First-principles data

PET-OMAD-S (machine-learned potential) gives Na4CdN2 (space group R-3m) an average volume per atom of 17 Å³ per atom. DFT (r2SCAN) gives Ti2Ge5C7 (space group R3m) (-1.2% biaxial strain in the (0001) plane) a total (electronic + ionic) dielectric constant of 15. LDA (VWN) predicts that Hf3Rh3Ni2B (space group P-62m) has a mean density of states in a window of roughly ±0.4 eV centred on EF of 0.469 states/eV per atom. PBEsol+SOC predicts that alpha-VIr (-1.5% uniaxial strain along [100]) has a calculated Eg of 0.0 eV. hybrid DFT (HSE06) gives TaNbAl6 (space group P4/mmm) a mean density of states in a window of roughly ±0.2 eV centred on EF of 0.557 states/eV per atom. hybrid DFT (HSE06) predicts that LaMgAg (space group I4/mmm) (remark: doubtful: it includes the strain energy of another functional's geometry) has a ΔHf of -0.2 eV per atom. optB88-vdW predicts that H3SBr (space group R3m) (+3% uniaxial strain along [1-100]) (remark: without LO-TO splitting) has a highest phonon wavenumber at q = 0 (without LO–TO splitting) of 2176 cm^-1. r2SCAN-L predicts that A15 Nb3Sn (space group Pm-3n) has an average volume per atom of 19 Å³ per atom. As measured, it has a volume of 18.49 Å³/atom (diffraction). DFT (r2SCAN) gives KRuF6 (space group R-3) (remark: doubtful) a lowest zone-center optical phonon frequency (negative if imaginary) of 31.44 cm^-1. hybrid DFT (HSE06) predicts that Ti2Rh2BiAs (space group P-4m2) has a lowest zone-center optical phonon frequency (negative if imaginary) of 97.90 cm^-1. HLE17 predicts that Zr2Pt2GePb (space group R3m) has a conduction-band effective mass of 0.84 mₑ. MACE-MPA-0 (machine-learned potential) predicts that Nb2Ni3Co (space group R-3m) has a shear modulus (VRH average) of 86.92 GPa, a polycrystalline Young's modulus (Hill) of 230.4 GPa, an elastic tensor component C11 of 325.7 GPa, an elastic tensor component C12 of 160.1 GPa, an elastic tensor component C13 of 156.7 GPa and an elastic tensor component C33 of 384.3 GPa. DFT (LDA) gives TiNb3 (space group Fm-3m) an average volume per atom of 17 Å³ per atom. hybrid DFT (HSE06) gives LaScSe3 (space group Pnma) a conduction-band effective mass of 0.78 mₑ. DFT-PBEsol gives orthorhombic AgAlO2 (-2.4% biaxial strain in the (001) plane) an elastic strain energy of 7.095 meV per atom and an average in-plane stress (tensile positive) of -3.912 GPa. DFT-PBEsol gives SiSe2 (space group I-42d) (+3.6% biaxial strain in the (001) plane, other dimensions held) a calculated Eg of 2.4 eV. In experiments on unstrained SiSe2 (phase not stated), the band gap is 2.4 eV. DFT (r2SCAN) predicts that ZrZn5 (space group Cmmm) has a crystallographic density Dx of 7.403 g/cm3, a mean NN distance of 2.666 Å, an a of 4.025 Å, a unit cell dimension b of 11.29 Å, a unit-cell edge length c of 4.127 Å and an average Zr-site bond length (12 nearest neighbors) of 2.851 Å. PET-MAD-S 1.6 (machine-learned potential) predicts that PdCu2Sn2 (space group P-6m2) has a shear modulus (VRH average) of 33.28 GPa, a polycrystalline Young's modulus (Hill) of 90.01 GPa, an elastic tensor component C11 of 153.9 GPa, an elastic tensor component C12 of 99.87 GPa, an elastic tensor component C13 of 47.85 GPa and an elastic tensor component C33 of 216.3 GPa. SG4 gives BeCdPb2Bi4 (space group I-4) an average volume per atom of 35 Å³ per atom. DFT (LDA) gives Cs2Ga2BiAsO (space group Cm) a conduction-band effective mass of 0.21 mₑ. DFT (r2SCAN) predicts that LiH (space group R3m) (-1.5% biaxial strain in the (0001) plane) has an εzz (z normal to the (0001) plane) of -0.291 %. rVV10 gives SnMo2S5Se (space group Cm) (-3% biaxial strain in the (001) plane, other dimensions held) (remark: doubtful) an elastic strain energy of 14.96 meV per atom. rigid-ion Morse (force field) gives Ba3Sc4O9 (space group R-3) (+3% biaxial strain in the (11-20) plane) an average volume per atom of 15 Å³ per atom. PET-MAD-S 1.6+D3(BJ) (machine-learned potential) gives ordered Na0.5Li0.5CoO2 (space group R-3m) (1 + 1 superlattice) an average lattice thermal conductivity at 300 K of 25.55 W/mK, a lattice contribution to the thermal conductivity normal to the c axis at 300 K of 35.16 W/mK, a lattice contribution to the c-axis thermal conductivity at 300 K of 6.342 W/mK and a mean phonon thermal conductivity κph at 300 K, excluding phonon-isotope scattering of 25.89 W/mK. hybrid DFT (HSE06) predicts that Cd3ZnSe4 (space group R3m) (at 4 GPa) (remark: without LO-TO splitting) has a highest phonon wavenumber at q = 0 (without LO–TO splitting) of 240 cm^-1. MACE-MPA-0 (machine-learned potential) gives MoCu6Zn (space group P4/mmm) a lowest zone-center optical phonon frequency (negative if imaginary) of 111.9 cm^-1. r2SCAN+D3(BJ) predicts that GeAsSe (space group Pnna) (-3% biaxial strain in the (001) plane) has a calculated min. direct gap of 2.120 eV. DFT-PBEsol predicts that K2NaTa3O9 (space group P-3m1) has a lowest zone-center optical phonon frequency (negative if imaginary) of 28.08 cm^-1, a mean clamped-ion dielectric constant of 5.370, a direction-averaged n(0) of 2.317 and a birefringence n∥ − n⊥ relative to the optic axis of -0.001. TPSS gives Cd2MgS2Te (space group Imm2) a conduction-band effective mass of 0.16 mₑ. HSE06+D3(BJ) predicts that Sn4TiS4Se6 (space group P3m1) has a calculated min. direct gap of 1.165 eV. PET-OMAD-S (machine-learned potential) predicts that InSe (space group Pnnm) has an average volume per atom of 26 Å³ per atom. DFT-PBEsol gives InGa5P3Sb3 (space group P3m1) an average volume per atom of 25 Å³ per atom.